crystal; symmetry; case; functional; remark; result; observed
trigonal CaTlO6Br; No. 149; -; r2SCAN+D3(BJ)-ATM; -; "mean electronic relative permittivity 4.028; long-wavelength refractive index (mean over directions) 2.007"; -
half-Heusler ZrRuTe; -; -; revTPSS; -; theoretical smallest direct gap 1.267 eV; -
tetragonal MgCdZn2O4; No. 119; +2% (001) biaxial strain; DFT (LDA); -; volume 10.4 Å³/atom; -
rutile SnO2; P42/mnm; at 4.5 GPa; DFT (PBEsol); -; volume 11.9 Å³/atom; SnO2 (P42/mnm) at ambient pressure: volume = 11.91 Å³/atom (diffraction)
Hg5STe4; R3m; -; Stillinger-Weber (force field); -; volume 31.7 Å³/atom; -
orthorhombic Cs2P2SO5; No. 44; -; DFT (PBEsol); -; "lowest optical phonon at the zone centre (negative if imaginary) -49.78 cm⁻¹; mean electronic relative permittivity 2.447; long-wavelength refractive index (mean over directions) 1.564"; -
Sr4Sc4InGa3; I4mm; -; DFT (PBEsol); -; "density of states within about 0.4 eV of the Fermi level 0.707 states/eV per atom; shear modulus (Hill average) 20.31 GPa; Young's modulus (Hill average) 51.84 GPa; highest zone-centre vibration of the computed cell 237.6 cm⁻¹; energy of mixing from SrScIn and SrScGa in the P4/nmm structure 5.099 meV/atom; Poisson's ratio (Hill average) 0.276"; -
rhombohedral Ti2V2W3; No. 166; -; SevenNet-0 (machine-learned potential); -; energy of formation -0.22 eV/atom; -
tetragonal K2Ca2BiAs; No. 99; -; SevenNet-0 (machine-learned potential); without LO-TO splitting; top optical phonon 173 cm-1; -
triclinic PtSe2Br6; No. 2; -; rev-vdW-DF2; -; volume 31.2 Å³/atom; -
Na2TlPSe4; I-42m; -; AM05; without LO-TO splitting; top optical phonon 411 cm-1; -
D03 Fe3Ge; -; uniaxial [111] strain of +1.2%; DFT (r2SCAN); -; theoretical band gap 0.00 eV; -
RbAuClF2; C2/m; -; DFT (r2SCAN); -; highest zone-centre vibration of the computed cell 584.5 cm⁻¹; -
Mg2SiO4; P-3m1; -; DFT (r2SCAN); -; theoretical smallest direct gap 5.625 eV; Mg2SiO4 (forsterite, Pnma): optical gap = 7.5 eV (single crystal, onset of absorption, possibly excitonic, band gap may be higher, optical transmission)
rhombohedral Y2Sc2AlN5; No. 160; uniaxial [1-100] strain of +2%; PET-OMAD-S+D3(BJ) (machine-learned potential); without LO-TO splitting; top optical phonon 657 cm-1; -
wurtzite MgTe; No. 186; -; PBEsol+D3(BJ); -; volume 32.4 Å³/atom; volume = 32.42 Å³/atom (diffraction)
monoclinic CsAu2Cl2I; No. 11; -; vdW-DF-cx; -; energy of formation -0.88 eV/atom; -
orthorhombic Rb2NbSeBr3F2; No. 42; -; HISS; -; volume 31.2 Å³/atom; -
tetragonal AgZn2GaSe4; No. 121; uniaxial [110] strain of -2.4%; DFT (r2SCAN); -; lowest optical phonon at the zone centre (negative if imaginary) 45.30 cm⁻¹; -
orthorhombic La2O3; No. 62; -; DFT (r2SCAN); -; "lattice constant a 6.304 Å; lattice constant b 3.600 Å; lattice constant c 13.96 Å; density 6.829 g/cm³; mean distance to the nearest neighbour 2.419 Å; mean distance from La to its 6 nearest neighbours 2.500 Å"; La2O3 (P-3m1): density = 6.58 g/cm³
CoAuSn4; P4/mmm; -; PBEsol+DMFT; -; "largest lasting moment of a d shell in the paramagnet 0.155 μB; largest instantaneous moment of a d shell 1.363 μB; mass enhancement of the quasiparticles 1.196"; -
tetragonal NbAg4; No. 87; -; DFT (r2SCAN); -; "lattice constant a 6.415 Å; lattice constant c 4.193 Å; density 10.09 g/cm³; mean distance to the nearest neighbour 2.860 Å; shortest distance from Nb to its first shell of neighbours 2.864 Å; longest distance from Nb to its first shell of neighbours 2.913 Å"; -
rhombohedral Pb4S3Te; No. 160; -; HISS+SOC; doubtful: it relaxed to a cell whose proportions differ from the given one's by over 8%; theoretical smallest direct gap 1.301 eV; -
tetragonal RuAl7; No. 123; -; BEEF-vdW; -; volume 15.4 Å³/atom; -
orthorhombic SnS; No. 62; -1.2% (010) biaxial strain; DFT (r2SCAN); -; "lattice constant a 11.21 Å; lattice constant b 3.982 Å; lattice constant c 4.494 Å; density 4.992 g/cm³; mean distance to the nearest neighbour 2.634 Å; shortest distance from S to its first shell of neighbours 2.634 Å"; "SnS (Pnma): a = 11.2, b = 3.987, c = 4.334 Å (diffraction, on the paper's own axes); unstrained SnS (Pnma): density = 5.08 g/cm³ (288 to 298 K)"
SiBr4; I-42m; -; vdW-DF2; -; volume 35.6 Å³/atom; SiBr4 (P21/c): volume = 33.91 Å³/atom (147 K, diffraction)
monoclinic BeMgCd2Te4; No. 8; -; AM05; -; volume 31.0 Å³/atom; -
orthorhombic ZrPd3Au2; No. 65; -; EAM (force field); -; volume 17.1 Å³/atom; -
L11 CuNi; No. 166; -; DFT (PBEsol); -; volume 10.8 Å³/atom; -
tetragonal MoIrPt8; No. 83; -; hybrid DFT (HSE06); -; theoretical band gap 0.00 eV; -
tetragonal Ta3Cr; No. 123; +1% (100) biaxial strain; hybrid DFT (HSE06); -; volume 16.7 Å³/atom; -
cubic WN; No. 221; +2% (001) biaxial strain; DFT (r2SCAN); -; "density of states within about 0.2 eV of the Fermi level 0.272 states/eV per atom; Drude plasma energy (mean over directions) 5.346 eV; Drude plasma energy (in the basal plane) 5.373 eV; Drude plasma energy (along c) 5.293 eV; resistivity times mean free path, ρλ (mean over directions) 12.08 10⁻¹⁶ Ω m²; resistivity times mean free path, ρλ (in the basal plane) 12.05 10⁻¹⁶ Ω m²"; -